Calculated properties

| Compound | Symmetry | Functional | Result | expt. |
|---|---|---|---|---|
| tetragonal EuGd2Se4 | #122 | DFT-PBE | largest atomic magnetic moment 6.84 μ_B; saturation magnetization 0.46 T; energy of the lowest non-ferromagnetic order relative to the ferromagnetic state -26 meV per magnetic atom | - |
| tetragonal LiMn5O8 | #119 | DFT-r2SCAN | largest atomic magnetic moment 3.88 μ_B; saturation magnetization 0.38 T; unsigned degree of spin polarisation at E_F 26 % | - |
| trigonal Cs2CeCl6 (cesium hexachlorocerate(IV)) | #164 | r2SCAN+rVV10 | enthalpy of formation -2.43 eV per atom | Cs2CeCl6 (phase not stated): formation enthalpy = -1974.1 kJ/mol (298 K) |
| orthorhombic CaWO4 (calcium tungsten oxide) | #63 | DFT-r2SCAN | cell volume per atom 16.6 Å^3/atom | CaWO4 (I41/a): volume = 13.02 Å³/atom (298 K, diffraction) |
| rhombohedral Sc2CF2 | #166 | a learned potential, at 300 K with vibrations, on a structure that the potential relaxed and DFT didn't | volume at 300 K from a machine-learned potential including vibrational effects 13.37 Å^3/atom | - |
| tetragonal BaNiS2 | #129 | DFT-r2SCAN | cell volume per atom 22.4 Å^3/atom | volume = 21.82 Å³/atom (diffraction) |
| tetragonal Ti2TaVC4 | #139 | DFT-r2SCAN | bulk elastic modulus 295 GPa | - |
| trigonal LiCo(CO3)2 | #163 | DFT-r2SCAN | ρ 3.55 g/cc; signed distance to the hull of all other phases (positive above) 15 meV atom⁻¹; E_coh 5.41 eV per atom | - |